Calculated properties

When a (112̄0)-oriented surface of europium gallium aluminum arsenide (EuGaAl₂As) (P3m1, trigonal) (8.5 Å thick film) is calculated with GGA-PBEsol, the work function φ is 3.6 eV.
We ran GGA-PBE on the point defect Sn_Ga in ordered ScIn₀.₅Ga₀.₅O₃ (R3, rhombohedral) (sublattice concentration 1/4) and found that its calculated largest gap near E_F is 3.019 eV and its calculated gap between the highest occupied and lowest unoccupied levels is 0.000 eV.
We ran GGA-PBEsol on the Co-Pd compound Co₅Pd (Cm, monoclinic) and found that its near-Fermi-level density of states (DOS, window half-width ≈ 0.4 eV) is 0.926 states/eV per atom, its spin polarization ratio near the Fermi energy is -62.32 % and its maximum spin magnetic moment on a single atom is 1.788 Bohr magnetons.
We ran PBE+D3(BJ) on the (010) surface of InAlBi2 (Amm2) (9.1 Å film) and found that its near-Fermi-level density of states (DOS, window half-width ≈ 0.2 eV) is 0.630 states/eV per atom.
We ran r2SCAN+D3(BJ) on the (0001) surface of LuInO3 (R-3) (9.8 Å film) and found that its calculated smallest direct gap is 2.592 eV.
We ran LDA (VWN) on the Mn-Co-Ni compound MnCoNi₆ (P4/mmm, tetragonal) and found that its total magnetic moment per atom is 1.0 μ_B/atom.
When the (010) surface of Cd2HgS2Se (Cm) (8.3 Å film) is calculated with HSE06@PBE, the IP is 6.4 eV.
When β-GaN is calculated with PBE+SOC, the calculated bandgap energy is 1.9 eV. In experiments on it, the band gap is 3.3 eV (zincblende, 0 K).
We ran GGA-PBE on BiYO3 (P3m1) and found that its calculated smallest direct gap is 2.418 eV. As measured, BiYO3 (defective fluorite-type cubic, Fm-3m) has a smallest direct gap of 3.6 eV (film, spectroscopic ellipsometry and optical transmission).
We ran GGA-PBEsol on a neutral Cu interstitial in diamond cubic Si (Fd-3m) (32-atom cell) (remark: doubtful) and found that its net spin magnetisation per cell is 0.172 Bohr magnetons and its maximum spin magnetic moment on a single atom is 0.012 Bohr magnetons.
We ran r²SCAN on Se₂SnTe₂W (P1̄, triclinic) and found that its enthalpy of formation is -0.2 eV per atom.
We ran r²SCAN on the (110) surface of B2 NiAl (Pm-3m) (8.2 Å film) (remark: doubtful: it includes the strain energy of another functional's geometry) and found that its surface energy γ is 1.8 J m-2.
When tin oxide (SnO₂) (P3₁21, trigonal) is calculated with HSE06@PBE, the calculated smallest direct gap is 3.360 eV. Experiment gives SnO2 (P42/mnm) a band gap of 3.6 eV (n-type).
When a 2D sheet of SSeSn (P6₃mc, hexagonal) (number of layers: 2) is calculated with PBE+D3(BJ), the cleavage energy E_cl is 0.4 J m-2.
We ran GGA-PBE on the (110) surface of BeTe (F-43m) (9.9 Å film) (remark: doubtful: it includes the strain energy of another functional's geometry) and found that its surface energy γ is 0.4 J m-2.
When ordered Al₀.₂₅Ga₀.₇₅P₀.₇₅As₀.₂₅ (Amm2, orthorhombic) is calculated with HSE03 (remark: doubtful: it includes the strain energy of another functional's geometry), the mixing energy relative to Ga₄P₃As and Al₄P₃As in the Amm2 structure is -2.200 meV per atom.
We ran GGA-PBE on the point defect Cu_Ni (site 1 of 2) in Ni-Ru-Pt compound Ni₃RuPt₂ (C2/m, monoclinic) (Cu doping level: 16.7%) and found that its near-Fermi-level density of states (DOS, window half-width ≈ 0.4 eV) is 1.433 states/eV per atom, its spin polarization ratio near the Fermi energy is -8.95 %, its net spin magnetisation per cell is 1.763 Bohr magnetons and its maximum spin magnetic moment on a single atom is 0.412 Bohr magnetons.
When a (111)-oriented surface of Ni-Cu compound NiCu₂ (Fm3̄m, cubic) (12.7 Å thick film) is calculated with vdW-DF-cx (remark: doubtful: it includes the strain energy of another functional's geometry), the surface energy γ is 1.3 J m-2.
When Ge3Sn3N8 (P-6) is calculated with PET-MAD-S 1.6 (machine-learned potential), the V/N is 14 Å3/atom.
We ran GGA-PBE on the neutral point defect Bi_Pd in Hf-Pd-Bi compound HfPdBi (I4mm, tetragonal) (27-site supercell) and found that its near-Fermi-level density of states (DOS, window half-width ≈ 0.4 eV) is 0.585 states/eV per atom.
When B5N3As2 (R3m) is calculated with AM05, the near-Fermi-level density of states (DOS, window half-width ≈ 0.4 eV) is 0.082 states/eV per atom.
When a (112̄0)-oriented surface of ordered Si₀.₅Ge₀.₂₅Sn₀.₂₅ (R3m, rhombohedral) (film thickness: 8.2 Å, termination: H) is calculated with HSE, the calculated smallest direct gap is 1.759 eV.
We ran GGA-PBE on the point defect Al_In in platinum indium phosphide (Pt₅InP) (P4/mmm, tetragonal) (sublattice concentration 1/4) and found that its near-Fermi-level density of states (DOS, window half-width ≈ 0.4 eV) is 0.246 states/eV per atom.
We ran AM05 on the point defect Ba_Sr in NaCl-type SrTe (sublattice concentration 1/16) (remark: doubtful: it includes the strain energy of another functional's geometry) and found that its energy of substitution is -0.1 eV.
We ran r²SCAN on a (001)-oriented surface of lutetium silver selenide (LuAgSe₂) (P2₁2₁2₁, orthorhombic) (13.4 Å thick film) and found that its surface energy γ is 0.5 J m-2.
When a (101̄0)-oriented surface of wurtzite InSb (P6₃mc, hexagonal) (4.0 Å thick film) is calculated with PET-MAD-S 1.6 (machine-learned potential), the surface energy γ is 0.3 J m-2.
When a neutral Zn vacancy in ScZnAlO4 (R3m) (28-atom cell, from the pure elements) is calculated with r²SCAN (remark: doubtful: it includes the strain energy of another functional's geometry), the energy of formation is 6.4 eV.
We ran GGA-PBE on a (001)-oriented surface of CrB-type CaSi (7.7 Å thick film) and found that its work function φ is 3.5 eV.
We ran r²SCAN on niobium molybdenum chromium nitride (Nb₃MoCrN₅) (P3m1, trigonal) and found that its near-Fermi-level density of states (DOS, window half-width ≈ 0.4 eV) is 0.403 states/eV per atom.
We ran PET-OMat-S (machine-learned potential) on a neutral C interstitial in CoSi2 (I4/mmm) (under -1.2% of biaxial strain in the (001) plane, 24-atom cell, Si-rich) and found that its energy of formation is 3.1 eV.
We ran GGA-PBE on a (100)-oriented surface of ordered Ga₀.₈Al₀.₂Sb (Imm2, orthorhombic) (4.4 Å thick film) and found that its mean NN distance is 2.639 Å, its distance between the top and bottom atomic planes of the slab is 2.780 Å and its smallest interatomic separation is 2.637 Å.
We ran MACE-MPA-0 (machine-learned potential) on a (001)-oriented surface of O₂Ti(B) (12.4 Å thick film) and found that its surface energy γ is 0.3 J m-2. Measurements on TiO2 (rutile, P42/mnm) find a mean surface energy of 2.2 J/m² (calorimetry).